1. Si7C in I-42m, #121, at p = 10 GPa: DFT (LDA) theoretical smallest direct gap 0.178 eV
2. Ba3As2 in P-3m1: DFT-HSE06 volume 38.1 Å³/atom
3. Zn2PBr in I-42d, #122, uniaxial strain ε = -0.5% along [001]: DFT-PBEsol (remark: without LO-TO splitting) highest zone-center phonon 409 cm-1
4. CsZnAs in C2/m: DFT-HSE06 theoretical smallest direct gap 1.701 eV
5. intermetallic RbLi2Bi in Pmmn, #59, in the CsLi2Bi lattice: DD-RSH-CAM theoretical band gap 0.76 eV
6. kesterite Ag2ZnSnTe4: DFT-PBEsol volume 31.2 Å³/atom
7. indium silicide In6Si5 in R-3c, #167: r2SCAN+D3(BJ)-ATM volume 23.6 Å³/atom
8. CuAl2-type AgIn2, -2% (001) biaxial strain: DFT-r2SCAN density 8.482 g/cm³, mean distance to the nearest neighbour 2.926 Å
9. WC-type MoC, +3% (10-10) biaxial strain, out-of-plane dimension fixed: DFT-r2SCAN (remark: without LO-TO splitting) highest zone-center phonon 547 cm-1
10. GaAl7N4Sb4 in R3m, #160: DFT-HSE06 volume 17.5 Å³/atom
11. intermetallic Ag4AuSn in C2, #5, uniaxial strain ε = -3.6% along [001]: DFT-HSE06 (remark: doubtful) energy relative to the unstrained cell 3.824 meV/atom
12. intermetallic MgHfAg4 in Cmmm, #65: DFT-HSE06 elastic Debye temperature 219.0 K
13. cobalt boride Co2B in I4/mcm, #140, at p = 8 GPa: DFT-PBEsol magnetic moment 0.56 μB/atom [experimental value: Co2B (I4/mcm) at ambient pressure: saturation moment per atom = 0.507 μB (printed per 3d atom)]
14. molybdenum aluminum silicide MoAlSi in P3212, #153: N12 formation energy -0.56 eV/atom
15. Ba2Au4AlGaGe2 in C222: DFT-PBEsol formation energy -0.56 eV/atom
16. niobium vanadium carbide NbV2C2 in R-3m, #166: DFT-PBEsol formation energy -0.56 eV/atom
17. NiO in R-3m: DD-PBE0 theoretical band gap 1.65 eV [experimental value: band gap = 4.0 eV (powder, O K-edge x-ray emission and absorption)]
18. strontium palladium fluoride SrPdF6 in Fm-3m, #225, +1% (001) biaxial strain: DFT-PBEsol lowest optical phonon at the zone centre (negative if imaginary) -27.76 cm⁻¹, mean electronic relative permittivity 2.252, long-wavelength refractive index (mean over directions) 1.501, birefringence (extraordinary less ordinary index) 0.002
19. francium rubidium tantalum oxide FrRb2TaO4 in I-42m, #121, +2% (001) biaxial strain: DFT-PBEsol energy relative to the unstrained cell 2.493 meV/atom, mean in-plane stress, positive in tension 0.878 GPa
20. KTlH2Br4 in I422, #97, in the KTlH2Cl4 lattice: DFT-r2SCAN (remark: without LO-TO splitting) highest zone-center phonon 987 cm-1
21. intermetallic NiAu2Zn in P4/mmm, #123: DFT (LDA) theoretical band gap 0.00 eV
22. intermetallic ZrTa3Zn2 in Fmm2, #42: r2SCAN+SOC volume 17.2 Å³/atom
23. intermetallic MgSc3FeCo in I4/mmm, #139: optB88-vdW (remark: doubtful: it includes the strain energy of another functional's geometry) formation energy -0.27 eV/atom
24. intermetallic TiCuAl4 in Amm2, #38: DFT-PBEsol lowest optical phonon at the zone centre (negative if imaginary) 125.1 cm⁻¹